DFT results

| formula | space group | case | method | remark | result | measured |
|---|---|---|---|---|---|---|
| tetragonal Li8O3S | P-42m, #111 | - | MACE-MPA-0 (machine-learned potential) | without LO-TO splitting | ω_max(Γ) 764 cm^-1 | - |
| cubic Mn3AlC | Pm-3m, #221 | - | GGA-PBEsol | - | net spin moment 0.78 Bohr magnetons per atom | net moment 0.72 μB/atom (extrapolated to 0 K, from the saturation magnetisation, on an induction-melted alloy) |
| AlSbO4 | P3221 | - | rSCAN | - | volume per atom 15.3 Å^3/atom | - |
| tetragonal Mn4SeTe3 | P4mm, #99 | (001) plane strained biaxially by +1%, remaining dimensions unchanged | rev-vdW-DF2 | - | average nearest-neighbor distance 2.594 angstrom; d_min(Te–first shell) 2.658 angstrom; maximum distance from Te to its first-shell neighbors 2.663 angstrom | - |
| monoclinic Cs2CuV3F12 | C2/m, #12 | - | PBE+U | - | ΔEf -3.02 eV per atom | - |
| 2H-tin disulfide | P-3m1, #164 | (0001) plane strained biaxially by +1.6%, remaining dimensions unchanged | BLYP+D3(BJ) | doubtful: it relaxed to a cell whose proportions differ from the given one's by over 8% | E_strain 5.536 meV per atom; average in-plane stress (σxx + σyy)/2 (tensile > 0) 2.342 GPa | - |
| Si3Ge7 | R3m | - | GFN1-xTB (tight binding) | - | lowest Γ-point phonon frequency excluding acoustic modes (imaginary reported as negative) 40.80 cm^-1 | - |
| BeZnS2 | R3m | +1% biaxial strain in the (0001) plane | HSE06+D3(BJ) | - | calculated min. direct gap 4.566 eV | - |
| Al3B4N6P | Imm2 | +1% biaxial strain in the (100) plane | MACE-MPA-0 (machine-learned potential) | - | E_strain 2.691 meV per atom; average in-plane stress (σxx + σyy)/2 (tensile > 0) 4.934 GPa | - |
| monoclinic Sc2AlGaN4 | Cm, #8 | - | PBE0 | - | calculated energy band gap 2.93 eV | - |
| trigonal CIPSe | P-31c, #163 | +0.75% equibiaxial strain in (0001) | SevenNet-0+D3(BJ) (machine-learned potential) | - | E_strain 0.564 meV per atom; average in-plane stress (σxx + σyy)/2 (tensile > 0) 0.532 GPa | - |
| tetragonal PrCo4B4 | P42/n, #86 | - | GGA-PBE | - | ΔEf -0.45 eV per atom | - |
| rhombohedral Mg3InGaO6 | R3m, #160 | - | SevenNet-l3i5 (machine-learned potential) | - | lowest Γ-point phonon frequency excluding acoustic modes (imaginary reported as negative) 60.02 cm^-1 | - |
| cubic STO | Pm-3m, #221 | - | GGA-PBEsol | - | modulus of rigidity (Hill average) 118.5 GPa; E_VRH 293.4 GPa; c11 351.7 GPa; c12 103.8 GPa; c44 115.0 GPa | shear modulus 116.78 GPa (perovskite, cubic, 298 K, Hill average of single-crystal constants, ultrasonic pulse), Young's modulus 267 GPa, C11 316 GPa (cubic perovskite), C12 105 GPa (cubic), C44 123 GPa (cubic, single crystal) |
| hexagonal zirconium carbide | P63mc, #186 | - | r²SCAN | - | density 5.591 g/cm^3; average nearest-neighbor distance 2.222 angstrom; a-axis lattice constant 3.847 angstrom; cell length c 9.568 angstrom; ⟨dNN⟩ (Zr site, 4-fold coordination) 2.232 angstrom | ZrC (Fm-3m): density 6.7 g/cm³ (theoretical density) |
| monoclinic GePtS2Se2 | P2/m, #10 | with the lattice vectors of HfPtS2Se2 | rVV10 | - | average nearest-neighbor distance 2.478 angstrom; ⟨dNN⟩ (Ge site, 6-fold coordination) 2.538 angstrom | - |